Computed values

1. CdMnO2 (R-3m), start: HSE06: G0W0@HSE06 HSE06+G0W0 band gap 1.54 eV, minimum spin-conserving direct band gap (HSE06+G0W0) 1.55 eV, spin splitting of the conduction band edge (HSE06+G0W0) 0.00 eV, VBM exchange splitting ΔEex (G₀W₀/HSE06) 0.00 eV
2. AgMnF3 (R-3c), start: HSE06: G0W0@HSE06 HSE06+G0W0 band gap 4.81 eV, minimum spin-conserving direct band gap (HSE06+G0W0) 4.89 eV, spin splitting of the conduction band edge (HSE06+G0W0) 0.00 eV, VBM exchange splitting ΔEex (G₀W₀/HSE06) 0.00 eV
3. RbLiMnO2 (P-4m2), start: HSE06: G0W0@HSE06 HSE06+G0W0 band gap 2.23 eV, minimum spin-conserving direct band gap (HSE06+G0W0) 2.42 eV, spin splitting of the conduction band edge (HSE06+G0W0) 0.00 eV, VBM exchange splitting ΔEex (G₀W₀/HSE06) 0.00 eV
4. CdVF4 (I4_1md), start: HSE06: G0W0@HSE06 HSE06+G0W0 band gap 3.43 eV, minimum spin-conserving direct band gap (HSE06+G0W0) 3.43 eV, spin splitting of the conduction band edge (HSE06+G0W0) 0.13 eV, VBM exchange splitting ΔEex (G₀W₀/HSE06) 5.31 eV
5. rhombohedral lanthanum nickel manganite, start: HSE06: G0W0@HSE06 HSE06+G0W0 band gap 3.24 eV, minimum spin-conserving direct band gap (HSE06+G0W0) 3.85 eV, spin splitting of the conduction band edge (HSE06+G0W0) 0.85 eV, VBM exchange splitting ΔEex (G₀W₀/HSE06) 0.29 eV [observed: La2NiMnO6 (P21/c): optical gap = 1.42 eV (assuming direct allowed transitions, at an unstated temperature, from a Tauc plot of absorption, on a polycrystal)]
6. MnScO3 (Cc), start: HSE06: G0W0@HSE06 HSE06+G0W0 band gap 2.34 eV, minimum spin-conserving direct band gap (HSE06+G0W0) 2.39 eV, spin splitting of the conduction band edge (HSE06+G0W0) 1.81 eV, VBM exchange splitting ΔEex (G₀W₀/HSE06) 2.18 eV
7. FeO (iron(II) oxide) (P2_1/m), start: HSE06: G0W0@HSE06 HSE06+G0W0 band gap 1.61 eV, minimum spin-conserving direct band gap (HSE06+G0W0) 1.79 eV, spin splitting of the conduction band edge (HSE06+G0W0) 0.00 eV, VBM exchange splitting ΔEex (G₀W₀/HSE06) 0.00 eV
8. Fe2ScVO6 (R3), start: HSE06: G0W0@HSE06 HSE06+G0W0 band gap 2.18 eV, minimum spin-conserving direct band gap (HSE06+G0W0) 2.23 eV, spin splitting of the conduction band edge (HSE06+G0W0) 1.77 eV, VBM exchange splitting ΔEex (G₀W₀/HSE06) 1.78 eV
9. cubic perovskite AgNiF3 (Pm-3m), start: HSE06: G0W0@HSE06 HSE06+G0W0 band gap 4.86 eV, minimum spin-conserving direct band gap (HSE06+G0W0) 4.88 eV, spin splitting of the conduction band edge (HSE06+G0W0) 0.00 eV, VBM exchange splitting ΔEex (G₀W₀/HSE06) 0.00 eV
10. KCrS2 (potassium chromium disulfide) (R-3m), start: HSE06: G0W0@HSE06 HSE06+G0W0 band gap 3.32 eV, minimum spin-conserving direct band gap (HSE06+G0W0) 3.56 eV, spin splitting of the conduction band edge (HSE06+G0W0) 0.26 eV, VBM exchange splitting ΔEex (G₀W₀/HSE06) 0.15 eV
11. CuFeF6 (R-3), start: HSE06: G0W0@HSE06 HSE06+G0W0 band gap 4.41 eV, minimum spin-conserving direct band gap (HSE06+G0W0) 4.58 eV, spin splitting of the conduction band edge (HSE06+G0W0) 2.50 eV, VBM exchange splitting ΔEex (G₀W₀/HSE06) 0.82 eV
12. KNiCrF6 (F-43m), start: HSE06: G0W0@HSE06 HSE06+G0W0 band gap 7.53 eV, minimum spin-conserving direct band gap (HSE06+G0W0) 7.54 eV, spin splitting of the conduction band edge (HSE06+G0W0) 0.87 eV, VBM exchange splitting ΔEex (G₀W₀/HSE06) 0.17 eV